Task: estimate the HSE06 hybrid DFT result for Mo4GaSe8 in Imm2.
Answer: computed minimum direct band gap 0.90 eV

Task: estimate the r²SCAN+rVV10 result for C22H16Cl2N6O4 in P-1.
Answer: computed minimum direct band gap 1.66 eV

Q: What does HSE06 hybrid DFT give for CrBa2Te3 in Pnma?
A: The computed minimum direct band gap is 0.85 eV.

Task: estimate the HSE06 hybrid DFT result for CrTl3Sb2Se6 in C2/m.
Answer: computed minimum direct band gap 0.86 eV and computed electronic band gap Eg with SOC included 0.54 eV

Task: estimate the HSE06 hybrid DFT result for LiPr2C2N4F3 in C2/c (remark: 4f levels left out).
Answer: computed minimum direct band gap 5.09 eV

Experiment gives PbTl4I6 (Pbam) a band gap of 2.35 eV (295 K, optical absorption edge) and an optical gap of 2.35 eV (at room temperature, from the optical absorption edge, on a crystal).
Q: What does HSE06 hybrid DFT give for PbTl4I6 in Pbam?
A: The computed minimum direct band gap is 2.84 eV, the computed electronic band gap Eg with SOC included is 2.25 eV and the computed direct gap Eg,dir with spin-orbit coupling included is 2.25 eV.

Q: What does HSE06 hybrid DFT give for Np2LiF8 in C2/m?
A: The computed minimum direct band gap is 0.39 eV.

Task: estimate the HSE06 hybrid DFT result for SrCaO4 in C2.
Answer: computed minimum direct band gap 5.63 eV and computed electronic band gap Eg with SOC included 5.10 eV

Q: What does HSE06 hybrid DFT give for ZrCrCa2O6 in P21/c?
A: The computed minimum direct band gap is 2.54 eV.

Q: What does r²SCAN+rVV10 give for ThRb2Cl6 in P21/c?
A: The computed minimum direct band gap is 5.38 eV and the computed electronic band gap Eg with SOC included is 5.30 eV.

In experiments on LuVO4 (I41/amd), the band gap is 3.76 eV (optical absorption).
Q: What does r2SCAN meta-GGA give for lutetium vanadate in Cmcm?
A: The computed minimum direct band gap is 3.62 eV.

Task: estimate the r²SCAN+rVV10 result for CoLa6I10 in P-1.
Answer: computed minimum direct band gap 0.46 eV

Measurements on Mo0.5W0.5Se2 (monolayer, P63/mmc) find an optical gap of 1.65 eV (monolayer, 12 K, photoluminescence). Measurements on MoWSe4 (alloy, P63/mmc) find a smallest direct gap of 1.6 eV (80 K, reflectance).
Task: estimate the GW (G0W0 from r²SCAN) result for MoWSe4 in Cmm2.
Answer: computed minimum direct band gap 1.82 eV, Z factor at the valence band edge 0.75, quasiparticle weight at the conduction band minimum 0.76, computed electronic band gap Eg with SOC included 1.37 eV and computed direct gap Eg,dir with spin-orbit coupling included 1.64 eV

Q: What does HSE06 hybrid DFT give for C2H5Li2NO6S in Pna21?
A: The computed minimum direct band gap is 7.36 eV and the computed electronic band gap Eg with SOC included is 7.32 eV.

Q: What does HSE06 hybrid DFT give for LiCs2PS4 in Fddd?
A: The computed minimum direct band gap is 3.86 eV and the computed electronic band gap Eg with SOC included is 3.86 eV.

Q: What does HSE06 hybrid DFT give for Ag2PdF6 in P-31m?
A: The computed minimum direct band gap is 2.31 eV and the computed electronic band gap Eg with SOC included is 2.25 eV.

Task: estimate the HSE06 hybrid DFT result for Os2Rb3Br9 in P63/mmc.
Answer: computed minimum direct band gap 1.76 eV, computed electronic band gap Eg with SOC included 1.45 eV and computed direct gap Eg,dir with spin-orbit coupling included 1.57 eV

Task: estimate the r2SCAN meta-GGA result for Na3OI in Pm-3m.
Answer: computed minimum direct band gap 2.83 eV and computed electronic band gap Eg with SOC included 2.80 eV

Experiment gives SrTiO3 (cubic perovskite, Pm-3m) a band gap of 3.2 eV. Experiment gives SrTiO3 (perovskite, Pm-3m) a smallest direct gap of 3.75 eV (ellipsometry).
Task: estimate the HSE06 hybrid DFT result for SrTiO3 in P4mm.
Answer: computed minimum direct band gap 3.81 eV and computed electronic band gap Eg with SOC included 3.35 eV

Task: estimate the HSE06 hybrid DFT result for MnLi2S3 in C2/m.
Answer: computed minimum direct band gap 1.48 eV

Q: What does HSE06 hybrid DFT give for K3NdHo2Te6 in C2/m (remark: 4f levels left out)?
A: The computed minimum direct band gap is 2.55 eV, the computed electronic band gap Eg with SOC included is 1.60 eV and the computed direct gap Eg,dir with spin-orbit coupling included is 2.42 eV.

Task: estimate the r²SCAN+rVV10 result for In2Ba4Se2S5 in P4/mbm.
Answer: computed minimum direct band gap 2.63 eV

Q: What does HSE06 hybrid DFT give for Bi3NF6 in Pbcm?
A: The computed minimum direct band gap is 3.99 eV, the computed electronic band gap Eg with SOC included is 3.61 eV and the computed direct gap Eg,dir with spin-orbit coupling included is 3.65 eV.

Task: estimate the HSE06 hybrid DFT result for Cu3CrP4O16 in Pm.
Answer: computed minimum direct band gap 1.52 eV

Q: What does HSE06 hybrid DFT give for SrBaGeO4 in P21/m?
A: The computed minimum direct band gap is 5.49 eV and the computed electronic band gap Eg with SOC included is 5.50 eV.

Task: estimate the r²SCAN+rVV10 result for CaSnH12P6O12 in R-3.
Answer: computed minimum direct band gap 5.15 eV and computed electronic band gap Eg with SOC included 5.02 eV

Q: What does HSE06 hybrid DFT give for Na2Ce2TiSiO6(CO3)2 in P-1?
A: The computed minimum direct band gap is 3.17 eV.

Q: What does r²SCAN+rVV10 give for C12H12N2O2 in C2/c?
A: The computed minimum direct band gap is 2.88 eV.

Task: estimate the r²SCAN+U result for VMnLi2F6 in R3.
Answer: computed minimum direct band gap 2.90 eV

Task: estimate the HSE06 hybrid DFT result for NpCuBaSe3 in P21/m.
Answer: computed minimum direct band gap 1.22 eV

Task: estimate the r²SCAN+U result for OsNiSrO6 in P312.
Answer: computed minimum direct band gap 0.44 eV and computed electronic band gap Eg with SOC included 0.36 eV

In experiments on CuSrO2 (Cmcm), the optical gap is 1.42 eV (roughly, for light polarised along the Cu–O chains, at 300 K, by optical absorption and photoreflectance, on a single crystal).
Task: estimate the HSE06 hybrid DFT result for infinite-layer CuSrO2.
Answer: computed minimum direct band gap 2.83 eV